Task: estimate the r²SCAN result for AuY (#63) (on the lattice of YPd).
Answer: average distance from each atom to its closest neighbor 2.874 Å and ⟨d⟩ from the Au site to its 9 NNs 2.972 Å

Task: estimate the r²SCAN result for cubic perovskite Cl3CsMg.
Answer: total (electronic + ionic) dielectric constant 8.2

Task: estimate the PBEsol result for BaCuInZn (#160) (on the lattice of BaPtZnIn).
Answer: product of resistivity and electron mean free path in the ab plane 14.65 10⁻¹⁶ Ω m² and c-axis resistivity scaling figure of merit (ρ0λ) 19.79 10⁻¹⁶ Ω m²

Q: What does LAK give for Cr5W3 (#123) (on the lattice of V3Cr5)?
A: The mean density of states in a window of roughly ±0.2 eV centred on EF is 0.496 states/eV per atom.

Task: estimate the EAM (force field) result for Mo2CoPt5 (Amm2).
Answer: transverse acoustic velocity vT in polycrystalline form 1.710 km/s and ΘD (elastic) 233.8 K

Task: estimate the r²SCAN result for RhZr (#62).
Answer: atomic volume 18.1 A^3/atom
In experiments on RhZr (Pnma), the volume is 19.66 Å³/atom (diffraction).

Task: estimate the BEEF-vdW result for ordered Hf0.5Ti0.5Pd2Al (#187).
Answer: atomic volume 16.8 A^3/atom

Q: What does r2SCAN+rVV10 give for Hf2S3SnTe3 (#156)?
A: The bulk modulus K is 31 GPa.

Task: estimate the PBEsol result for ordered In0.2Al0.8As0.2Sb0.8 (#160) (remark: without LO-TO splitting).
Answer: highest Γ-point phonon frequency 348 cm-1

Q: What does r²SCAN give for Ag2GeHgS2Se2 (#5)?
A: The mean nearest-neighbour (NN) distance of sulfur for a coordination number of 4 is 2.477 Å.

Task: estimate the r2SCAN+rVV10 result for HfSSe3Sn (#156) (at 1.5 GPa).
Answer: length of lattice vector a 3.730 Å, lattice parameter c 11.96 Å, crystal density 6.522 g/cc and average distance from each atom to its closest neighbor 2.635 Å

Task: estimate the HSE06 result for scheelite-type BaO4W (#88) (-2% biaxial strain in the (001) plane).
Answer: calculated minimum direct energy gap 6.458 eV

Task: estimate the HSE06 result for AlCdGeN3 (#4).
Answer: formation energy from the elements -0.51 eV atom⁻¹

Q: What does rSCAN give for ordered PbMgS0.5TeSe0.5 (#38)?
A: The atomic volume is 29.5 A^3/atom.

Q: What does PET-OMAD-S (machine-learned potential) give for TiTa2W3 (Cmm2)?
A: The lowest Γ-point phonon frequency excluding acoustic modes (imaginary reported as negative) is 25.91 cm-1.

Task: estimate the r²SCAN result for Au2NiZn (#99).
Answer: product of resistivity and electron mean free path in the ab plane 9.244 10⁻¹⁶ Ω m² and c-axis resistivity scaling figure of merit (ρ0λ) 9.037 10⁻¹⁶ Ω m²

Task: estimate the PET-MAD-S 1.6 (machine-learned potential) result for Ba2Cl5 (Ibam).
Answer: G_Hill 18.23 GPa, Hill-averaged Young's modulus 46.50 GPa, νH 0.275, polycrystalline longitudinal elastic wave velocity vl 3.940 km/s, transverse acoustic velocity vT in polycrystalline form 2.194 km/s and ΘD (elastic) 238.7 K

Q: What does r²SCAN give for Cd3Hg2MgTe6 (#156) (+3.6% uniaxial strain along [1-100])?
A: The strain energy Es is 5.416 meV atom⁻¹ and the axial stress under uniaxial loading (tensile positive) is 1.405 GPa.

Q: What does HSE06+BSE give for BaO2 (Cmcm)?
A: The binding energy Eb of the lowest-energy direct exciton is 1.810 eV.

Task: estimate the r2SCAN+D3(BJ)-ATM result for CaCdP4Sn2 (#82) (remark: doubtful).
Answer: total (electronic + ionic) dielectric constant 12.0

Q: What does PET-OMAD-S (machine-learned potential) give for ordered AgAlSe0.5S1.5 (#5)?
A: The formation energy from the elements is -0.71 eV atom⁻¹.

Q: What does HSE06 give for ordered In0.25Ga0.5Al0.25Sb0.5As0.5 (#8)?
A: The calculated minimum direct energy gap is 0.842 eV and the harmonic mean of the directional hole effective masses is 0.119 m0.

Q: What does PBEsol give for ordered K0.5Rb0.5AlTe2 (#10)?
A: The atomic volume is 35.7 A^3/atom.

Task: estimate the PBEsol result for CsBa2TaO5 (Immm).
Answer: formation energy from the elements -2.76 eV atom⁻¹

Q: What does rVV10 give for Bi2Se3 (#12)?
A: The atomic volume is 30.0 A^3/atom.
When Bi2Se3 (R-3m) is measured, the volume is 28.38 Å³/atom (diffraction).

Q: What does LDA give for F2OSe (#1)?
A: The lowest Γ-point phonon frequency excluding acoustic modes (imaginary reported as negative) is 127.1 cm-1.

Task: estimate the r²SCAN result for B7NP6 (I-4m2) (remark: without LO-TO splitting).
Answer: highest Γ-point phonon frequency 878 cm-1

Q: What does r²SCAN give for GePtS3Se (#12)?
A: The formation energy from the elements is -0.42 eV atom⁻¹.

Q: What does rVV10 give for SnMo3S5Te3 (P3m1)?
A: The bulk modulus K is 40 GPa.

Task: estimate the r²SCAN result for Ba4AsI5 (C2/m).
Answer: atomic volume 49.5 A^3/atom

Q: What does PBEsol give for IrSn2 (#140)?
A: The atomic volume is 19.6 A^3/atom.
Measurements on IrSn2 (Fm-3m) find a volume of 21.22 Å³/atom (diffraction).

Task: estimate the rev-vdW-DF2 result for AuNbTi (#129).
Answer: formation energy from the elements -0.33 eV atom⁻¹